Simulation summary

We ran DFT-r2SCAN on SrMg3(CO3)4 (R32, No. 155) and found that its second-order elastic constant C11 is 212 GPa, its second-order elastic constant C12 is 101 GPa, its second-order elastic constant C13 is 62.1 GPa, its second-order elastic constant C33 is 124 GPa, its second-order elastic constant C44 is 38.3 GPa and its second-order elastic constant C14 is 21.6 GPa.
We ran DFT-r2SCAN on Sr4LaO(BO3)3 (Cm, No. 8) and found that its second-order elastic constant C11 is 142 GPa, its second-order elastic constant C12 is 66.1 GPa, its second-order elastic constant C13 is 75.2 GPa, its second-order elastic constant C22 is 136 GPa, its second-order elastic constant C23 is 64.6 GPa and its second-order elastic constant C33 is 138 GPa.
We ran PBEsol+U on rhombohedral BiFeO3 (R3c, No. 161) and found that its second-order elastic constant C11 is 234 GPa, its second-order elastic constant C12 is 132 GPa, its second-order elastic constant C13 is 63.5 GPa, its second-order elastic constant C33 is 153 GPa, its second-order elastic constant C44 is 44.5 GPa and its second-order elastic constant C14 is 17.8 GPa. Experimentally, it has a C11 of 215 GPa (by acoustic pump-probe spectroscopy, on a single crystal) and a C44 of 40 GPa (by acoustic pump-probe spectroscopy, on a single crystal).
We ran r²SCAN and HSE06 on SrCuIrO6 (C2) and found that its second-order elastic constant C46 is -10.5 GPa.
When AuAsO4 (I-4, No. 82) is calculated with DFT-r2SCAN, the second-order elastic constant C11 is 193 GPa, the second-order elastic constant C12 is -35.4 GPa, the second-order elastic constant C13 is 42.9 GPa, the second-order elastic constant C33 is 60.9 GPa, the second-order elastic constant C44 is 30.8 GPa and the second-order elastic constant C66 is 27.5 GPa.
When Ba5Si2N6 (P212121) is calculated with DFT-r2SCAN, the second-order elastic constant C11 is 115 GPa, the second-order elastic constant C12 is 45.9 GPa, the second-order elastic constant C13 is 54.6 GPa, the second-order elastic constant C22 is 87.8 GPa, the second-order elastic constant C23 is 49.5 GPa and the second-order elastic constant C33 is 123 GPa.
We ran DFT-r2SCAN on Cu3VTe2S2 (Cmm2, No. 35) and found that its second-order elastic constant C11 is 98.6 GPa, its second-order elastic constant C12 is 23.9 GPa, its second-order elastic constant C13 is 23.9 GPa, its second-order elastic constant C22 is 69.9 GPa, its second-order elastic constant C23 is 19.9 GPa and its second-order elastic constant C33 is 73.3 GPa.
We ran DFT-r2SCAN on Ag2MgGeO4 (I-4) and found that its second-order elastic constant C16 is -1.7 GPa.
When Y3FeAlS7 (yttrium iron aluminum sulfide) (P63, No. 173) is calculated with r²SCAN and HSE06, the second-order elastic constant C11 is 110 GPa, the second-order elastic constant C12 is 41.7 GPa, the second-order elastic constant C13 is 45.5 GPa, the second-order elastic constant C33 is 111 GPa and the second-order elastic constant C44 is 37.6 GPa.
We ran DFT-r2SCAN on ZnAlON (Pmc21, No. 26) and found that its second-order elastic constant C44 is 48.3 GPa, its second-order elastic constant C55 is 70.1 GPa and its second-order elastic constant C66 is 75.1 GPa.
We ran DFT-r2SCAN on CsNa3P4O12·4H2O (Imm2, No. 44) and found that its second-order elastic constant C44 is 13.2 GPa, its second-order elastic constant C55 is 17.2 GPa and its second-order elastic constant C66 is 19.8 GPa.
We ran r²SCAN+rVV10 and r²SCAN on Al4Sb3As (P-43m, No. 215) and found that its second-order elastic constant C11 is 93.3 GPa, its second-order elastic constant C12 is 45.4 GPa and its second-order elastic constant C44 is 44.4 GPa.